Calculated properties

Q: What does PBE give for ErNi₄P₂ (space group P4₂/mnm, tetragonal)?
A: The ΔEf is -0.84 eV per atom.

Q: What does PBEsol give for Al₃P₂Sb (space group P3m1, trigonal)?
A: The elastic stiffness constant C44 is 32.36 GPa, the Poisson's ratio (Hill) is 0.278, the Vickers hardness (empirical model) is 5.623 GPa, the polycrystalline longitudinal sound velocity is 6.183 km s⁻¹, the polycrystalline shear wave velocity is 3.431 km s⁻¹ and the θD from elastic constants is 399.2 K.

Q: What does PBEsol give for CuZn2GaS4 (space group I-42m) (remark: without LO-TO splitting)?
A: The highest optical phonon frequency at Γ is 352 1/cm.

In experiments on InGaO3 (β-Ga2O3 type, C2/m), the band gap is 3.3 eV (approximate).
Q: What does r2SCAN give for InGaO₃ (space group R32, rhombohedral)?
A: The calculated bandgap is 1.96 eV.

When unstrained GeS (Pnma) is measured, the band gap is 1.6 eV.
Q: What does GW (G0W0@PBE) give for alpha-GeS (under uniaxial strain of +2% in the [001] direction)?
A: The calculated bandgap is 1.50 eV.

Task: estimate the PBEsol result for Ba₂AlTaO₆ (space group P4/mmm, tetragonal).
Answer: volumetric mass density 7.561 g cm⁻³, average nearest-neighbor distance 2.127 Å, lattice constant a 3.992 Å, c-axis length 7.972 Å and average of the 6 shortest interatomic distances from the Al site 2.002 Å

In the lab, unstrained AlSb (F-43m) shows a volume of 28.86 Å³/atom (diffraction).
Task: estimate the PBE+D4 result for wurtzite AlSb (space group P6₃mc, hexagonal) (-2.4% isotropic strain within the (0001) plane).
Answer: V/N 28.1 Å³ per atom

Task: estimate the PET-OMat-S (machine-learned potential) result for PbTaCSn (space group P3m1) (remark: doubtful: it includes the strain energy of another functional's geometry).
Answer: ΔEf 0.56 eV per atom

Task: estimate the PBEsol result for Fe₂Co₃Ni₃ (space group P4mm, tetragonal).
Answer: V/N 10.6 Å³ per atom

Q: What does PBE+SOC give for SnBe₄SSe₄ (space group Imm2, orthorhombic) (remark: doubtful: it includes the strain energy of another functional's geometry)?
A: The ΔEf is -0.61 eV per atom.

Task: estimate the Stillinger-Weber (force field) result for Zn₂SeTe (space group P3m1, trigonal) ([11̄00]–[0001] shear strain: +3%).
Answer: lowest optical-branch frequency at the BZ center (negative for an imaginary mode) 75.95 1/cm

Task: estimate the LDA result for WMo₃Se₄Te₄ (space group P6̄m2, hexagonal) (-1% isotropic strain within the (0001) plane) (remark: doubtful: the gap is so narrow that the bands may be crossed or inverted).
Answer: calculated bandgap 0.04 eV

Experimentally, unstrained LiNiO2 (R-3m) has a band gap of 0.4 eV (powder).
Task: estimate the PBEsol result for O3-LiNiO₂ (+1.2% isotropic strain within the (0001) plane).
Answer: calculated bandgap 0.00 eV

Q: What does GFN1-xTB (tight binding) give for Ga₆N₅P (space group Cm, monoclinic) (remark: without LO-TO splitting)?
A: The highest optical phonon frequency at Γ is 477 1/cm.

Task: estimate the HSE06@PBE result for LiZnPO₄ (space group I4̄, tetragonal) (under uniaxial strain of +2% in the [001] direction).
Answer: calculated bandgap 6.16 eV

Q: What does revPBE give for Mg₂CdZnSe₄ (space group Pm, monoclinic)?
A: The electron band mass is 0.15 m0.

Q: What does PBE give for Cs₄PbCl₆ (space group R3̄c, rhombohedral) (-1.6% isotropic strain within the (112̄0) plane) (remark: doubtful)?
A: The directional harmonic mean hole mass ⟨1/mh*⟩⁻¹ is 4.785 m0.

Q: What does PET-OMat-S (machine-learned potential) give for Nb₃Ru₆Co₂Ni (space group Pmm2, orthorhombic) (at 8 GPa)?
A: The V/N is 13.6 Å³ per atom.

In experiments on unstrained C (diamond, Fd-3m), the hole mass is 0.75 m_e (Hall effective mass).
Q: What does PBEsol give for lonsdaleite (C) (under biaxial strain of +2% in the (0001) plane, other dimensions fixed)?
A: The directional harmonic mean hole mass ⟨1/mh*⟩⁻¹ is 0.454 m0 and the mean in-plane normal stress in the tension-positive convention is 24.24 GPa.

Task: estimate the GFN1-xTB (tight binding) result for SiGe₇ (space group Amm2, orthorhombic) (under uniaxial strain of +1% in the [010] direction).
Answer: lowest optical-branch frequency at the BZ center (negative for an imaginary mode) 49.96 1/cm

Task: estimate the PBE result for Sc2RuBiO6 (space group R3) (+0.75% biaxial strain in the (0001) plane).
Answer: electronic DOS in a window of about ±0.2 eV centered on the Fermi energy 0.495 states/eV per atom, spin polarization ratio near the Fermi energy -98.88 %, max. atomic spin moment ms 0.602 μB, ΔE vs. the undeformed cell 0.947 meV per atom and mean in-plane normal stress in the tension-positive convention 1.644 GPa

Q: What does r2SCAN+D3(BJ)-ATM give for W₃S₅Se (space group Cm, monoclinic)?
A: The V/N is 18.7 Å³ per atom.

Task: estimate the revPBE result for a 2D form of Pb₂SSe (in-plane εxx = εyy = +2%).
Answer: electron affinity (EA) 3.09 eV

Q: What does r2SCAN give for NbWSe₄ (space group C2/m, monoclinic) (+1% isotropic strain within the (100) plane)?
A: The calculated bandgap is 0.00 eV.

Q: What does SCAN give for Au3Mg (space group Pm-3m)?
A: The electronic DOS in a window of about ±0.2 eV centered on the Fermi energy is 0.310 states/eV per atom, the mean carrier speed at the Fermi energy is 10.51 10⁵ m/s, the Hill shear modulus is 23.18 GPa, the Hill Young's modulus EH is 65.80 GPa, the elastic stiffness constant C11 is 159.4 GPa and the elastic stiffness constant C12 is 124.7 GPa.

Task: estimate the PBE result for Ru₃IrO₈ (space group Cmmm, orthorhombic) (-1% isotropic strain within the (010) plane).
Answer: calculated bandgap 0.00 eV

Task: estimate the PBE result for Pd₅B (space group I4/mmm, tetragonal) (under uniaxial strain of +1.2% in the [110] direction).
Answer: average strain perpendicular to the loading direction -0.377 %

Q: What does HSE06 give for InGaNSb (space group Pm, monoclinic)?
A: The calculated bandgap is 0.00 eV.

Q: What does LDA give for cristobalite-like GeSe₂ (space group I4̄2d, tetragonal) (remark: doubtful: it includes the strain energy of another functional's geometry)?
A: The structural energy difference relative to the Fdd2 form is -10.51 meV per atom.

Q: What does PBE+D3(BJ) give for VCl₂ (space group C2/m, monoclinic) (-2% isotropic strain within the (001) plane)?
A: The magnetization M is 0.00 μB per atom.

As measured, ZrO2 (phase not stated) has a formation enthalpy of -260 kcal/mol, or -3.76 eV/atom.
Q: What does TPSS give for cotunnite-type ZrO₂ (space group Pnma, orthorhombic) (remark: doubtful: it includes the strain energy of another functional's geometry)?
A: The ΔEf is -3.46 eV per atom.

Q: What does WC give for PbZn₂Ge₂ (space group I4/mmm, tetragonal)?
A: The calculated bandgap is 0.00 eV.